Simulation summary

rutile hafnium(IV) oxide, (001) plane strained biaxially by +1.6%, remaining dimensions unchanged by GGA-PBEsol => electron band mass 0.72 m_e
TiIr2PtSi4 [Pm] by WC => N(E) within ~0.2 eV of EF 0.480 states/eV per atom
ordered HfS₁.₅Se₀.₅, 2D slab, +3% in-plane uniaxial strain perpendicular to the shortest lattice vector, other dimensions fixed by GGA-PBE => ionization potential (IP) 6.03 eV
TiPd austenite by MACE-MPA-0 (machine-learned potential) (remark: doubtful: the cell is unstable against strain in DFT) => second-order elastic constant C11 93.59 GPa, second-order elastic constant C12 137.7 GPa, second-order elastic constant C44 45.04 GPa
ordered Sc₀.₅In₀.₅N [P4/mmm, tetragonal] by r²SCAN => ρ_calc 6.431 g/cm^3, avg. NN distance rNN 2.290 Å
1T-lithium vanadium disulfide by MACE-MPA-0 (machine-learned potential) (remark: not the ground state) => E_form -1.09 eV/atom
tin(II) oxide (SnO) [Pmn2₁, orthorhombic], uniaxial strain ∥ [001]: +1% by revPBE+D3(BJ) (remark: doubtful: it relaxed to a cell whose proportions differ from the given one's by over 8%) => electron band mass 0.28 m_e
TiPd₆Ge₃Si₃ [P6̄m2, hexagonal] by PET-OMat-S (machine-learned potential) => lowest q = 0 optical phonon frequency ν_opt (minus sign if imaginary) -109.2 cm⁻¹
LiTaS3 [R3c] by r²SCAN => ρ_calc 4.926 g/cm^3, avg. NN distance rNN 2.365 Å, cell parameter a 6.280 Å, lattice parameter c 16.82 Å, mean bond length between the Ta site and its 3 nearest neighbours 2.327 Å
Sn3Se2Te [Immm] by PET-MAD-S 1.6 (machine-learned potential) (remark: without LO-TO splitting) => highest Γ-point phonon frequency 115 cm⁻¹
Ru₃Co₅ [Pmm2, orthorhombic], with the lattice vectors of Fe₃Co₅ by GGA-PBE => magnetic moment 0.82 Bohr magnetons per atom
YNb [R-3m] by GGA-PBEsol => computed bandgap energy 0.00 eV
Ga₆PNAs₃Sb [Cm, monoclinic], biaxial ε∥ = -1%, (010) plane by GGA-PBE => cell volume per atom 21.5 Å³ per atom
Cd₄SSe₂Te [Pm, monoclinic], biaxial ε∥ = +2%, (001) plane by GGA-PBEsol (remark: doubtful: the gap is so narrow that the bands may be inverted) => reciprocal of the direction-averaged inverse hole effective mass 0.159 m_e
halite (common salt) by GGA-PBEsol => cell volume per atom 21.9 Å³ per atom; vs measured: volume 22.43 Å³/atom (298 K, diffraction)
AgVTe₂ [R3̄m, rhombohedral], with the lattice vectors of AgSbTe₂ by GGA-PBEsol => magnetic moment 0.53 Bohr magnetons per atom
GdYSi4 [I-4m2] by r²SCAN => N(E) within ~0.2 eV of EF 0.393 states/eV per atom, spin polarization near EF -0.09 %, max. atomic spin moment ms 6.789 μ_B
In₅GaN₆ [P3m1, trigonal], (0001) plane strained biaxially by +3%, remaining dimensions unchanged by GGA-PBEsol => strain-induced change in total energy 24.59 meV per atom, mean in-plane stress (negative in compression) 8.513 GPa
magnesium metavanadate (MgV₂O₆) [C2/m, monoclinic] by PBE+D2 => computed bandgap energy 2.53 eV
LaY [P6̄m2, hexagonal] by MACE-MPA-0 (machine-learned potential) => cell volume per atom 35.2 Å³ per atom
Ba3SrTe4 [Pm-3m], +2% uniaxial strain along [110], other dimensions held by HSE06@PBE => computed direct band gap 2.200 eV
Mn2Co2N [Cmmm], +3% shear strain between [010] and [100] by GGA-PBEsol (remark: doubtful: the cell may not be fully relaxed) => N(E) within ~0.2 eV of EF 0.726 states/eV per atom, spin polarization near EF 38.48 %, strain-induced change in total energy 2.663 meV per atom, shear stress 2.902 GPa
GaAl₃As₃Sb [R3m, rhombohedral] by GGA-PBEsol => bulk elastic modulus 65 GPa
beta-trigermanium tetranitride [P6₃/m, hexagonal], uniaxial strain ∥ [11̄00]: +0.5% by GGA-PBEsol => cell parameter a 8.076 Å, lattice parameter c 3.081 Å, ρ_calc 5.248 g/cm^3, avg. NN distance rNN 1.837 Å, shortest Ge nearest-neighbour distance 1.835 Å, longest Ge–neighbour distance in the first coordination sphere 1.851 Å; vs measured: unstrained Ge3N4 (phase not stated): density 5.25 g/cm³ (300 K); unstrained Ge3N4 (β, P63/m): a = 8.028, c = 3.077 Å